First-principles data

When TaGe$_2$ (P3$_2$12, No. 153) is calculated with vdW-DF-cx, the density of states within about 0.4 eV of the Fermi level is 0.321 states/eV per atom.

We ran PBE on aluminum-site cadmium (6-fold site) in δ-Pd$_2$Al$_3$ (P$\bar{3}$m1, No. 164) (1 out of 18) and found that its substitution energy is 1.29 eV.

When the (11$\bar{2}$0) Li$_2$F surface (P$\bar{3}$m1, No. 164) (7.2 Å thin film) is calculated with PBE, the work function is 2.72 eV.

When CsSnI$_3$ (Pnma, No. 62) is calculated with revPBE, the theoretical band gap is 2.17 eV.

We ran PBEsol on Sb substituting for Zn (site 2 of 2) in CdZnTe2 (P1) (1 in 8) and found that its substitution energy is 2.28 eV.

When silicon-site bismuth in FeB-type TiSi (Pnma, No. 62) (25% Bi-doped) is calculated with LDA, the density of states within about 0.4 eV of the Fermi level is 0.541 states/eV per atom.

When a neutral carbon antisite on the silicon site (site 4 of 4) in Si$_6$CGe$_5$ (Pmm2, No. 25) (48-atom simulation cell) is calculated with HSE06, the theoretical gap between filled and empty levels is 0.085 eV.

We ran PBEsol on the (11$\bar{2}$0) wurtzite HgTe surface (P6$_3$mc, No. 186) (4.6 Å thin film) and found that its electron affinity is 3.52 eV. When HgTe (F-43m) is measured, the electron affinity is 5.5 eV.

We ran LDA on sulfur-site antimony (site 1 of 2) in a sheet of ordered GeS$_{0.5}$Se$_{0.5}$ (25% Sb-doped) (remark: doubtful: the moment doesn't fit the electron count, so bands are partly filled on this k-mesh) and found that its theoretical widest gap near the Fermi level is 0.708 eV and its theoretical gap between filled and empty levels is 0.000 eV.

When a 2D form of NiO is calculated with PBE, the work function is 4.86 eV.

When L12 CuNi$_3$ is calculated with PBEsol (remark: doubtful), the net moment is 0.37 μB per atom.

When HfZr$_2$CN$_2$ (Immm, No. 71) is calculated with PBE, the density of states within about 0.4 eV of the Fermi level is 0.260 states/eV per atom.

When a neutral aluminum vacancy (site 1 of 3) in ordered Ga$_{0.25}$Al$_{0.75}$As (P2/m, No. 10) (32-atom simulation cell) is calculated with PBE, the density of states within about 0.4 eV of the Fermi level is 0.432 states/eV per atom.

When a 2D form of skippenite (Bi$_2$Se$_2$Te) (R$\bar{3}$m, No. 166) (thickness of 2 layers) is calculated with PET-MAD-S 1.6+D3(BJ) (machine-learned potential), the cleavage energy is 0.35 J/m².

We ran PBEsol+D3(BJ) on the (11-20) Cd3SSeTe surface (P3m1, trigonal) (4.4 Å film) and found that its electron affinity is 3.81 eV.

We ran PBEsol on silicon-site antimony (site 2 of 3) in ordered Zr$_{0.25}$Ti$_{0.75}$Si$_{0.75}$Ge$_{0.25}$ (Pm, No. 6) (+2.4% biaxial strain in the (001) plane (indexed on the ordered cell), 8.33% Sb doping) and found that its density of states within about 0.4 eV of the Fermi level is 0.486 states/eV per atom.

We ran PBEsol on Ag$_2$Cu$_2$Al (I4mm, No. 107) (remark: without LO-TO splitting) and found that its top optical phonon is 283 cm⁻¹.

We ran PBEsol on the (111) fluorite CaF$_2$ surface (12.5 Å thin film) and found that its ionization potential is 8.10 eV. Experimentally, CaF2 (Fm-3m) has an ionisation energy of 11.96 eV (printed as work function, counted from valence band top).

We ran MACE-MPA-0 (machine-learned potential) on a neutral rhenium vacancy (site 2 of 2) in Re$_3$Ir (I4/mmm, No. 139) (in the rhenium-rich limit, using a cell of 32 atoms) and found that its defect formation energy is 3.09 eV.

We ran PBEsol on the (10$\bar{1}$0) 2H-SiC surface (P6$_3$mc, No. 186) (hydrogen-terminated film, 16.0 Å thick) and found that its ionization potential is 4.91 eV.

We ran PBE on NbNiSi (F$\bar{4}$3m, No. 216) and found that its density of states within about 0.2 eV of the Fermi level is 0.953 states/eV per atom and its mean Fermi velocity is 3.057 10⁵ m/s.

We ran r2SCAN on orthorhombic ZnSb (Pbca) and found that its lattice constant a is 6.217 Å, its lattice constant b is 7.735 Å and its lattice constant c is 8.136 Å. Measurements on it find a = 6.218, b = 7.741, c = 8.115 Å (diffraction, on the paper's own axes).

We ran PBEsol on the (111) surface of L12 TiCo3 (Pm-3m) (8.2 Å film) and found that its density of states within about 0.2 eV of the Fermi level is 1.064 states/eV per atom, its spin polarisation near the Fermi level is -52.36 % and its largest spin moment on one atom is 1.296 μB.

When Sn2GeSi (P3m1) is calculated with LDA, the density of states within about 0.2 eV of the Fermi level is 0.235 states/eV per atom.

We ran BLYP on TiCoSi (P$\bar{6}$2m, No. 189) and found that its density of states within about 0.4 eV of the Fermi level is 0.803 states/eV per atom.

When Co$_3$Se$_4$ (C2/m, No. 12) is calculated with PBEsol, the net moment is 0.04 μB per atom.

We ran PBE on GdYSb$_2$ (R$\bar{3}$m, No. 166) and found that its mean Fermi velocity is 5.345 10⁵ m/s and its largest spin moment on one atom is 6.951 μB.

We ran r2SCAN+D3(BJ) on sulfur-site bromine (site 1 of 3) in NbMoS$_3$Se (P3m1, No. 156) (1 out of 12) (remark: doubtful: the cells may differ in a second way, such as a distortion that only some of them made, so their differences needn't come from the stated change) and found that its density of states within about 0.4 eV of the Fermi level is 0.444 states/eV per atom.

When the (100) Ga$_2$AlAsSb$_2$ surface (Imm2, No. 44) (8.6 Å thin film) is calculated with LAK (remark: doubtful: it includes the strain energy of another functional's geometry), the surface energy is 0.60 J/m².

When a 2D form of CdSnS$_2$ (R3m, No. 160) (thickness of 2 layers) is calculated with PBE+D3(BJ) (remark: doubtful), the electron affinity is 4.45 eV.

When 2H-WSSe (P63mc) is calculated with PET-OMat-S+D3(BJ) (machine-learned potential), the volume is 18.7 Å³ per atom.

We ran revPBE on the (11$\bar{2}$0) Sn$_2$GeSeTe$_2$ surface (P3m1, No. 156) (6.4 Å thin film) and found that its theoretical smallest direct gap is 0.555 eV.